First-principles data

r2SCAN+rVV10 run on Y2Si3O9 (space group P6_3/mcm) finished: atomic volume = 13 A^3/atom
r2SCAN+rVV10 run on CdInSbTe (space group R3m) finished: atomic volume = 35 A^3/atom
DFT-r2SCAN run on V2GaSn2 (space group Cmce) finished: atomic volume = 18 A^3/atom [experiment: volume = 17.69 Å³/atom (diffraction)]
DFT-r2SCAN run on orthorhombic yttrium nickelate finished: atomic volume = 11 A^3/atom
r2SCAN+rVV10 run on In3AsTe3 (space group Cm) finished: atomic volume = 34 A^3/atom
r2SCAN+rVV10 run on Ca6ZrSe8 (space group Fm-3m) finished: atomic volume = 27 A^3/atom
DFT-HSE06 run on Ca2CoIrO6 (space group P2_1/c) finished: atomic volume = 11 A^3/atom
r2SCAN+U run on monoclinic FePO4 (space group P21/c) finished: atomic volume = 14 A^3/atom [experiment: volume = 13.69 Å³/atom (295 K, diffraction)]
DFT-r2SCAN run on YCo3GeB (space group P6/mmm) finished: atomic volume = 12 A^3/atom
r2SCAN+U run on Bi2Mn2O7 (space group C2/m) finished: atomic volume = 15 A^3/atom
DFT-r2SCAN run on FeB-type YNi finished: atomic volume = 20 A^3/atom [experiment: volume = 20.34 Å³/atom (diffraction)]
DFT-r2SCAN run on La2PtGe3 (space group P-3m1) finished: atomic volume = 23 A^3/atom